First-principles data

| crystal | space group | measured | functional | remark | result |
|---|---|---|---|---|---|
| Sc2CdS4 thiospinel | - | a = 10.733 Å (spinel) | GGA-PBE | - | unit-cell parameter a 10.822 angstrom |
| hcp Y | - | a = 3.65, c = 5.73 Å (hexagonal) | revTPSS | - | unit-cell parameter a 3.634 angstrom; lattice parameter c 5.646 angstrom |
| B2 GaRh | Pm-3m, #221 | a = 3.006 Å (B2) | GGA-PBEsol | - | unit-cell parameter a 2.996 angstrom |
| trirutile Ta2CoO6 | - | a = 4.738, c = 9.176 Å (295 K, neutron powder diffraction) | r²SCAN+U | - | unit-cell parameter a 4.749 angstrom; lattice parameter c 9.162 angstrom |
| K2Ca(CO3)2 | R-3m | a = 5.38, c = 18.12 Å (X-ray diffraction) | HSEsol | - | unit-cell parameter a 5.330 angstrom; lattice parameter c 18.038 angstrom |
| spinel Fe2ZnO4 | Fd-3m, #227 | a = 8.437 Å (spinel) | r²SCAN0 | - | unit-cell parameter a 8.394 angstrom |
| sphene (TiCaSiO5) | C2/c, #15 | - | AM05 | - | unit-cell parameter a 6.596 angstrom; cell length b 8.683 angstrom; lattice parameter c 7.059 angstrom; interaxial angle β 114.01 ° |
| N6H24Sb4S3O12F12 | P3, #143 | a = 17.104, c = 7.543 Å (trigonal, single crystal, 298 K, X-ray diffraction) | RPBE | it relaxed far from the starting structure | unit-cell parameter a 18.470 angstrom; lattice parameter c 7.906 angstrom |
| Sr2CuO2Cl2 | I4/mmm | a = 3.972, c = 15.613 Å (K2NiF4-type body-centred tetragonal, 300 K, neutron diffraction) | r²SCAN0 | - | unit-cell parameter a 3.950 angstrom; lattice parameter c 15.712 angstrom |
| red bronze KMo3O9 | C2/m | - | B3LYP | - | unit-cell parameter a 15.555 angstrom; cell length b 7.662 angstrom; lattice parameter c 6.473 angstrom; interaxial angle β 92.70 ° |
| MnPS3 | C2/m, #12 | a = 6.077, b = 10.524, c = 6.796 Å (on the paper's own axes) | rVV10 | - | unit-cell parameter a 6.071 angstrom; cell length b 10.526 angstrom; lattice parameter c 6.744 angstrom; interaxial angle β 107.31 ° |
| AlB2-type VB2 | P6/mmm | a = 3, c = 3.06 Å (C32) | LAK | - | unit-cell parameter a 2.994 angstrom; lattice parameter c 3.048 angstrom |
| NbPt3 | P21/m | b = 5.537 Å (on the paper's own axes) | revPBE+D3 | - | unit-cell parameter a 4.849 angstrom; cell length b 5.515 angstrom; lattice parameter c 9.243 angstrom; interaxial angle β 100.69 ° |
| B2 AgY | - | a = 3.62 Å (CsCl type, 298 K) | rVV10 | - | unit-cell parameter a 3.654 angstrom |
| orthorhombic LaGaO3 | Pnma | a = 3.875 Å (perovskite, on the paper's own axes) | r²SCANh | - | unit-cell parameter a 5.486 angstrom; cell length b 7.761 angstrom; lattice parameter c 5.508 angstrom |
| CaAlSiN3 | Cc | - | vdW-DF-cx | - | unit-cell parameter a 9.875 angstrom; cell length b 5.662 angstrom; lattice parameter c 5.045 angstrom; interaxial angle β 90.16 ° |
| Mo5Ge3 | P63/mcm, #193 | - | r²SCANh | - | unit-cell parameter a 7.407 angstrom; lattice parameter c 5.088 angstrom |
| AlNiY | P-62m, #189 | a = 7.036, c = 3.839 Å (polycrystal, powder X-ray diffraction) | r²SCAN+D3 | - | unit-cell parameter a 6.975 angstrom; lattice parameter c 3.793 angstrom |
| CaMgSi | Pnma | a = 7.441, b = 4.41, c = 8.292 Å (100 K, diffraction, on the paper's own axes) | optB86b-vdW | - | unit-cell parameter a 7.414 angstrom; cell length b 4.408 angstrom; lattice parameter c 8.257 angstrom |
| L12 Pt3Lu | - | a = 4.027 Å (X-ray powder diffraction) | revPBE | - | unit-cell parameter a 4.106 angstrom |
| half-Heusler NiYSb | - | a = 6.312 Å (diffraction) | revPBE+D3 | - | unit-cell parameter a 6.251 angstrom |
| hcp Tb | - | a = 3.59, c = 5.66 Å (hcp) | r²SCANh | - | unit-cell parameter a 3.636 angstrom; lattice parameter c 5.825 angstrom |
| ceria (CeO2) | - | a = 5.41 Å (fluorite, X-ray diffraction) | RPBE | - | unit-cell parameter a 5.506 angstrom |
| CsBiGeS4 | P21/c | - | revPBE+D3 | - | unit-cell parameter a 6.481 angstrom; cell length b 6.765 angstrom; lattice parameter c 19.006 angstrom; interaxial angle β 110.16 ° |
| Li2BeF4 | R-3 | a = 13.19, c = 8.87 Å (H1_3 type) | GGA-PBE | - | unit-cell parameter a 13.487 angstrom; lattice parameter c 9.008 angstrom |
| enargite-type Cu3PS4 | - | a = 7.289, b = 6.334, c = 6.083 Å (single crystal, 296 K, single-crystal XRD, on the paper's own axes) | MS2 | - | unit-cell parameter a 7.210 angstrom; cell length b 6.287 angstrom; lattice parameter c 6.037 angstrom |
| MgBr2 | P-3m1, #164 | a = 3.839 Å (CdI2 type) | vdW-DF2 | - | unit-cell parameter a 3.954 angstrom; lattice parameter c 6.388 angstrom |
| zinc-blende AlP | - | a = 5.451 Å (cubic) | OFR2 | - | unit-cell parameter a 5.468 angstrom |
| elpasolite BiAgCs2Cl6 | - | a = 10.751 Å (single crystal, 293 K, single-crystal X-ray diffraction) | GGA-PBE | - | unit-cell parameter a 10.947 angstrom |
| Ni2B | I4/mcm, #140 | a = 4.992, c = 4.247 Å | B3LYP | - | unit-cell parameter a 4.946 angstrom; lattice parameter c 4.338 angstrom |
| CuY2BaO5 | Pnma, #62 | a = 12.176, b = 5.659, c = 7.133 Å (diffraction, on the paper's own axes) | B3LYP | - | unit-cell parameter a 12.255 angstrom; cell length b 5.705 angstrom; lattice parameter c 7.272 angstrom |
| Sr-åkermanite (MgSr2Si2O7) | P-421m, #113 | a = 8.011, c = 5.164 Å (293 K, diffraction) | HSEsol | - | unit-cell parameter a 7.960 angstrom; lattice parameter c 5.119 angstrom |